{"formula": "ScAl6BN8", "sg": "P3m1", "xc": "HSE06+BSE", "lowest direct exciton binding energy [eV]": 0.514, "energy of the lowest optically active exciton [eV]": 3.665, "RI at 589 nm (incl. excitons)": 2.354}
{"formula": "spinel Ni2GeO4", "case": "2.5 GPa", "observed": "Ni2GeO4 (cubic, Fd-3m) at ambient pressure: ordered moment 2.2 μB (for Ni, 4.2 K)", "xc": "TASK", "largest atomic spin magnetic moment [μ_B]": 1.718}
{"formula": "CsSnBr3", "sg": "P4/mbm, No. 127", "case": "(001) biaxial strain, ε = -1.5%", "xc": "HSE06 hybrid DFT", "average volume per atom [A^3/atom]": 38.9}
{"formula": "Ba2InSbP", "sg": "P21/m, No. 11", "case": "0.5 GPa", "xc": "v2-sregTM", "density of states within about 0.2 eV of the Fermi energy [states/eV per atom]": 0.468}
{"formula": "Cd3Se2Te", "sg": "P3m1", "xc": "MS2", "remark": "doubtful: it includes the strain energy of another functional's geometry", "ΔH_f [eV atom⁻¹]": -0.50}
{"formula": "RbLi3S2", "sg": "C2/m, No. 12", "case": "(100) biaxial strain, ε = +0.75%", "xc": "HSE06 hybrid DFT", "maximum first-shell bond length around lithium [Å]": 2.809, "perpendicular strain ε_⊥ along the (100) normal [%]": -0.639}
{"formula": "SrGeCl6", "sg": "R-3m, No. 166", "xc": "SOGGA", "remark": "doubtful: it relaxed to a cell whose proportions differ from the given one's by over 8%", "direction-averaged hole mass m_h (harmonic mean) [mₑ]": 2.820, "elastic stiffness constant C11 [GPa]": 5.14, "elastic stiffness constant C12 [GPa]": 1.98, "elastic stiffness constant C13 [GPa]": 9.18, "elastic stiffness constant C33 [GPa]": 66.87}
{"formula": "α-GaAgO2", "sg": "R-3m", "observed": "GaAgO2 (Pna21): volume 13.59 Å³/atom (293 K, diffraction)", "xc": "mBEEF", "average volume per atom [A^3/atom]": 12.2}
{"formula": "V2NiRu7Si6", "sg": "Fmm2, No. 42", "xc": "OFR2", "calculated band gap E_g [eV]": 0.00}
{"formula": "YLuN2", "sg": "P-3m1, No. 164", "xc": "WC", "ΔH_f [eV atom⁻¹]": -2.14}
{"formula": "Pb2TiSnO6", "sg": "Pmm2, No. 25", "case": "using the Ba2TiSnO6 cell parameters", "xc": "mTASK", "calculated band gap E_g [eV]": 3.41}
{"formula": "Fe3Cd", "sg": "Pm-3n, No. 223", "xc": "v2-sregTM", "net magnetization [μ_B/atom]": 1.93}
{"formula": "S2As2O9", "sg": "P21/c, No. 14", "case": "0.5 GPa", "xc": "optB88-vdW", "remark": "doubtful: the result may have an error that comes from the set-up or the analysis", "m_e* [mₑ]": 1.63}
{"formula": "Ca2YS3", "sg": "P-3m1, No. 164", "xc": "r2SCAN+D3(BJ)-ATM", "ΔH_f [eV atom⁻¹]": -2.49}
{"formula": "Ba2FeTaO6", "sg": "P4/mmm, No. 123", "case": "P4/mmm ordering, 67% unlike pairs", "xc": "PET-OMat-S (machine-learned potential)", "remark": "not the ground state", "elastic-constant Debye temperature T_D [K]": 469.6}
{"formula": "Ti4N2O5", "sg": "I4cm, No. 108", "xc": "r2SCAN meta-GGA", "average volume per atom [A^3/atom]": 9.7}